Mg2Ba2GeN4 in Ibam, orthorhombic / r²SCAN / ΔHf -0.75 eV/atom
potassium iodate in I23, cubic / r²SCAN / atomic volume 17.8 Å³ per atom; vs lab value: KIO3 (P1): volume 17.78 Å³/atom (diffraction)
Ti2BiKO6 in Pmc21, orthorhombic / PBEsol / atomic volume 12.2 Å³ per atom
AgMg2Li in P4/mmm, tetragonal / r²SCAN / magnetization M 0.00 μB/atom
copper(I) dicyanamide in Cmcm, orthorhombic / r2SCAN, of the electrons alone, at long wavelengths / birefringence 0.918 / n 2.097
AlSc3N in Pm-3m, cubic / PBEsol, quasi-harmonic to first order / PBEsol coefficient of linear thermal expansion (CLTE) at room temperature, averaged over the three axes 8.0 ×10⁻⁶ K⁻¹ / average αL (PBEsol, 300–1000 K) 9.2 ×10⁻⁶ K⁻¹ / average Grüneisen parameter at room temperature (PBEsol) 1.28 / PBEsol thermal pressure coefficient at room temperature 2.73 MPa/K
CsTaO3 in R3m / r2SCAN, of the electrons alone, at long wavelengths / n 2.110 / birefringence 0.133
ScNi2B2C in I4/mmm / r²SCAN / density ρ 5.43 g/cm3 / decomposition energy (negative if stable) -13 meV per atom / cohesive energy of the solid 6.09 eV/atom / density of states at the Fermi level 0.54 per eV per atom
RuZrTe in F-43m, cubic, temperature: 300 / r²SCAN / highest principal lattice thermal conductivity (LTC) at room temperature from an r2SCAN phonon BTE calculation 18.36 W/m·K / lattice contribution to the thermal conductivity along the least conducting axis at room temperature, calculated by solving the BTE with the r²SCAN functional 18.36 W/m·K / κL,max/κL,min at room temperature (r2SCAN, BTE) 1.00 / average lattice thermal conductivity κL at room temperature without isotope scattering (Boltzmann transport equation, r2SCAN) 20.15 W/m·K / mean fractional phonon linewidth at room temperature from r²SCAN Boltzmann transport calculations 0.3 % / relative coherence contribution to the lattice thermal conductivity at room temperature (BTE, r2SCAN) 1 %
Os3Hf2ScSi3 in Amm2, orthorhombic / r2SCAN+rVV10 / ΔHf -0.90 eV/atom
β-tantalum oxynitride, temperature: 300 / Boltzmann equation in r2SCAN / κl,avg at room temperature (r²SCAN) 24.1 W/m·K
Ti2PbBaO6 in P4mm, tetragonal, temperature: 300, bands: hse06, carriers: holes, doping: 19 / strained cells' stresses (r2SCAN) / longitudinal elastic constant cl (input to AMSET) 162 GPa
Sn2KSbTe in R3m, rhombohedral / r2SCAN+rVV10 / atomic volume 33.6 Å³ per atom
InPd5Sb in P4/mmm, tetragonal / r²SCAN / ΔHf -0.51 eV/atom
cesium tungstate in P-3m1, trigonal / r²SCAN / ΔHf -2.36 eV/atom
TaBiSrBaO6 in P21, monoclinic / HSE06 / theoretical smallest direct gap 5.00 eV / theoretical band gap including spin-orbit coupling 4.55 eV / density ρ 7.29 g/cm3 / decomposition energy (negative if stable) 63 meV per atom
CaSrGe in Pnma, orthorhombic / HSE06 / theoretical energy band gap 0.85 eV
ScPt2Te4I in P3m1, trigonal / r2SCAN+rVV10 / ΔHf -0.68 eV/atom
Ag6Cs2Cl in P-3, trigonal, spin-unpolarized / vdW-DF3-opt2 / ΔHf -0.41 eV/atom
EuBaSiO4 in Pnma, orthorhombic / r²SCAN / theoretical energy band gap 0.85 eV
BiCdSrH in P-3m1, trigonal / r²SCAN / r2SCAN electronic dielectric constant 13.50
CsSbO2 in C2/c / an independent-particle absorption spectrum (r2SCAN, shifted to HSE06's gap) / high-frequency dielectric constant ε∞ in the independent-particle approximation 3.50 / Abbe number (νd) 20.5 / spread in the absorption edge across light polarizations 0.74 eV / double refraction for 350 nm light 0.187 / real refractive index (350 nm) 2.12 / theoretical absorption onset offset E_onset − Eg 0.05 eV
bismuth orthoborate in P21/c, monoclinic / HSE06 / ΔHf -1.86 eV/atom
MoZrSb in I4/mmm, tetragonal / r²SCAN / density ρ 8.06 g/cm3 / decomposition energy (negative if stable) 84 meV per atom / cohesive energy of the solid 5.08 eV/atom / density of states at the Fermi level 0.27 per eV per atom
CuCaNaO2 in I4mm, tetragonal / LAK / magnetization M 0.00 μB/atom
Sn4Hg6Na3F23 in Cm, monoclinic / r2SCAN with independent particles and HSE06's gap, at 589 nm / Δn at 589 nm (for hν < direct Eg) 0.571 / real part of the refractive index at 589 nm (provided the direct gap exceeds the photon energy) 1.83
half-Heusler RuHfSb / r²SCAN / magnetization M 0.00 μB/atom
dibarium silicide in Fm-3m, cubic / HSE06 / theoretical energy band gap 0.39 eV
Ta4NiTe4 in P4/mcc, tetragonal / r2SCAN+rVV10 / density ρ 8.22 g/cm3 / decomposition energy (negative if stable) 19 meV per atom / cohesive energy of the solid 5.73 eV/atom / density of states at the Fermi level 0.73 per eV per atom
SnPtSc in Pnma, orthorhombic / r2SCAN, for the best-conducting or the mean polarisation / lowest plasmon energy ħω_p (highest-conductivity or averaged polarization) 14.83 eV
RhK3H4F10 in P1, triclinic / r2SCAN+rVV10 / atomic volume 13.2 Å³ per atom
LiSb5S8 in P-1, triclinic / a learned potential, harmonic, on a structure that the potential relaxed and DFT didn't / lowest Γ-point optical phonon frequency from a machine-learned potential (negative if imaginary) 33 1/cm / ML-potential frequency of the top Gamma-point phonon excluding the LO shift 417 1/cm / lowest phonon frequency at cell-doubling wavevectors from a machine-learning potential (negative if imaginary) 14 1/cm / wavenumber of the largest imaginary mode from a machine-learned force field (written as negative, 0 if absent) 0 1/cm / MLIP maximum phonon frequency 430 1/cm / first moment of the normalised phonon DOS from a machine-learned potential 181 1/cm